Computed values

Crystal, Symmetry, System, lab value, Functional, Remark, Mean atomic volume [Å³ per atom]
InAl2PAs2, P3m1, uniaxial [0001] strain of -1%, -, r2SCAN meta-GGA, -, 23.6
Cd3Zn3S2Se4, P3m1, -0.8% uniaxial strain along [1-100], -, r2SCAN meta-GGA, -, 24.5
CsMgCuSe2, Cmme, -, -, r2SCAN meta-GGA, -, 29.0
BeCdO2, P-4m2, -, -, r2SCAN+D3(BJ), -, 10.6
Hg4Se3Te, R3m, -, -, HISS+SOC, -, 29.9
BaSrPb2O6, Imm2, -, -, DFT (PBEsol), -, 15.2
SrPdGe3, I4mm, at 5 GPa, -, r2SCAN meta-GGA, -, 19.6
LiLa2AuO2Te2, P-4m2, -, -, r2SCAN meta-GGA, -, 21.8
GaBNAs, P-6m2, -0.5% biaxial strain in the (0001) plane, -, DFT-LDA, -, 15.4
L10 CoPt, P4/mmm, -, volume 13.34 Å³/atom (diffraction), optB86b-vdW, -, 13.2
K2ScSbTe3S, Pm, -2.4% uniaxial strain along [001], -, MACE-MPA-0 (machine-learned potential), -, 32.0
CaAg3Si, I4mm, -, -, r2SCAN meta-GGA, -, 20.5
BaCaAu2Bi2, P-3m1, -, -, DFT (PBEsol), -, 28.4
Hf2CrIn, P4/mmm, -, -, r2SCAN meta-GGA, -, 19.0
NaLi3Be2Te4, Cm, -, -, PET-MAD-S 1.6 (machine-learned potential), -, 23.2
GaCl3, P-1, -, GaCl3 (C2/m): volume 29.31 Å³/atom (diffraction), r2SCAN+D3(BJ), doubtful, 28.9
SrIn2Ag3, P6/mmm, -, -, MACE-MPA-0 (machine-learned potential), -, 24.2
BaCd2F6, Immm, -, -, PET-MAD-S 1.6 (machine-learned potential), -, 15.0
HfInSn, Cmcm, -, -, SevenNet-0 (machine-learned potential), -, 22.7
Zr2NiSi, P21/m, -, -, MACE-MPA-0 (machine-learned potential), -, 17.5
Cu6InGa, P-6m2, -, -, PET-MAD-S 1.6 (machine-learned potential), -, 13.0
Ta3C2, R-3m, -, -, DFT (PBEsol), -, 12.5
MoP, P-6m2, -, volume 14.35 Å³/atom (diffraction), PET-MAD-S 1.6 (machine-learned potential), -, 14.4
Pt3Zn5, Cmmm, -, -, r2SCAN meta-GGA, -, 14.1
Ca2Sc6O, Fm-3m, -, -, MACE-MPA-0 (machine-learned potential), -, 24.0
YTi2InC, P4/mmm, -, -, DFT-LDA, -, 17.0
Hf2TaSi6, C222, -, -, r2SCAN meta-GGA, -, 15.4
Sr7CaAs4, R3m, -, -, PET-MAD-S 1.6 (machine-learned potential), -, 43.1
TiTe2, Cm, -, TiTe2 (P-3m1): volume 26.76 Å³/atom (diffraction), SCAN+rVV10, -, 27.9
cubic Rb2GeF6, Fm-3m, -, Rb2GeF6 (P63mc): volume 16.35 Å³/atom (diffraction), SevenNet-l3i5 (machine-learned potential), -, 18.4
Hf4Mo, R-3m, -, -, DFT (PBEsol), -, 20.0
SrPbO2, Pmc21, -, -, rVV10, -, 18.1